Computed values

formula, symmetry, system, functional, remark, result, lab value
HgRaSTe, No. 36, -, r²SCAN, -, cell volume per atom 34.0 Å³/atom, -
F6LiMo, No. 2, -, r2SCAN+U, the magnetic order is undecided, "largest local moment 0.53 μ_B; magnetization 0.11 T; lowest energy among non-FM spin configurations, referenced to FM 0.0 meV per magnetic atom", -
GeH4N2, No. 36, -, r²SCAN, -, net spin moment 0.00 Bohr magnetons per atom, -
Ba2HgSbO6, R-3, -, "r2SCAN, for the best-conducting or the mean polarisation", -, first plasmon energy E_p (best-conducting or mean polarisation) 1.97 eV, -
Nb2ReTc, Fm-3m, -, anisotropic Eliashberg theory in PBEsol, -, T_c (aniso. Eliashberg) 0.0 K, -
CrH3K, No. 221, -, r²SCAN, -, formation energy from the elements -0.17 eV/atom, -
AgI6Rb2Sb, No. 148, -, r2SCAN+rVV10, -, largest principal effective mass of holes 0.39 mₑ; splitting between the top two valence bands at the VBM 0.78 eV; smallest vertical gap to the next band up among states near the conduction band edge 1.62 eV; minimum energy spacing between the highest and second-highest valence bands near the band edge 0.68 eV; maximum electron or hole effective mass over all directions 0.39 mₑ; larger of the electron and hole density-of-states effective masses 1.07 mₑ, -
Bi2ClIrSe4, No. 12, -, optB86b-vdW, -, formation energy from the elements -0.46 eV/atom, -
CaClPZn, No. 186, -, r2SCAN+rVV10, -, net spin moment 0.00 Bohr magnetons per atom, -
O3W, No. 63, -, r2SCAN+rVV10, -, static relative permittivity 74.2, O3W (P21/c): static permittivity 300
S2SeZr, No. 11, -, r2SCAN+rVV10, -, mass density 4.49 g/cc; energy relative to competing phases -4 meV per atom; cohesive energy 5.10 eV/atom, -
Bi2Se6Sn3, No. 12, -, HSE06, -, calculated band-gap energy 0.00 eV, -
BaInSn, P3m1, -, r²SCAN, -, net spin moment 0.00 Bohr magnetons per atom, -
IrScTe, No. 216, -, r2SCAN with spin-orbit coupling, -, E_g (r2SCAN+SOC) 0.00 eV, -
cubic AuBiCa, -, -, r²SCAN, -, formation energy from the elements -0.81 eV/atom, -
K2Pb2Se3, No. 146, -, HSE06, -, calculated band-gap energy 2.03 eV, -
RbBaSb, P63/mmc, temperature: 300, r2SCAN+rVV10, -, "phonon thermal conductivity κ_ph in the direction where it is highest, from the Boltzmann equation with r2SCAN at room temperature 1.33 W/m·K; r2SCAN BTE phonon thermal conductivity κ_ph in the direction of poorest heat conduction at room temperature 1.15 W/m·K; max-to-min anisotropy ratio of the phonon thermal conductivity at room temperature from r²SCAN BTE calculations 1.16; κ_L (avg., isotopically pure, 300 K, r2SCAN-BTE) 1.21 W/m·K; average phonon linewidth-to-frequency ratio at room temperature from the Boltzmann transport equation with r2SCAN 2.7 %; relative coherence contribution to the lattice thermal conductivity at room temperature (BTE, r2SCAN) 7 %", -
Pb2SnCl6, Pnma, -, HSE06, -, calculated band-gap energy 4.23 eV, -
Ga12P10SSe2, No. 44, -, r²SCAN, -, formation energy from the elements -0.57 eV/atom, -
In2O2ICl, Pmm2, -, r2SCAN+rVV10, -, calculated band-gap energy 1.29 eV, -
GeLi2Se4Zn, No. 7, -, r2SCAN+rVV10, -, cell volume per atom 23.1 Å³/atom, "volume 23.15 Å³/atom (296 K, diffraction)"
orthorhombic S2Si, -, -, r2SCAN+rVV10, -, conduction-band effective mass 0.91 mₑ, -
TeI4, I4/mmm, -, r2SCAN+rVV10, -, cell volume per atom 40.6 Å³/atom, -
KNa2BAs2, I4/mmm, -, r2SCAN+rVV10, -, mass density 2.48 g/cc; cohesive energy 3.00 eV/atom, -
CsRbS8, No. 5, -, r²SCAN, -, mass density 2.13 g/cc; energy relative to competing phases 62 meV per atom; cohesive energy 2.96 eV/atom, -
rock-salt BiY, -, -, r²SCAN, -, resistivity ρ at 300 K 26.6 μΩ-cm, "resistivity 20 μΩ cm (single crystal, 300 K, four-probe)"
CsP2Pt4Sc, No. 123, -, r2SCAN+rVV10, -, spectral bandwidth of optical hyperbolicity 0.00 eV; chroma C* 3; lightness L* 72; colour coordinate a* 2; CIELAB yellow-blue coordinate b* 3; lowest principal plasma energy 1.49 eV, -
Mg2Tl, Pnma, -, r²SCAN, -, calculated band-gap energy 0.00 eV, -
Nd2O6U, No. 71, -, HSE06, 4f levels left out, calculated lowest direct bandgap 3.22 eV, -
Ga2Li2Pd, No. 141, -, GGA-PBE, -, mass density 5.12 g/cc; energy relative to competing phases 83 meV per atom; cohesive energy 2.84 eV/atom; DOS(E_F) 0.38 per eV per atom, -
double perovskite Ba2IrLuO6, -, -, r²SCAN, -, lowest principal plasma energy 1.89 eV; solar-weighted absorptance of a planar surface 78 %; visible light transmittance of a film 200 nm thick 19 %, -
AsP2RbZn4, No. 166, -, r²SCAN, -, cell volume per atom 21.3 Å³/atom, -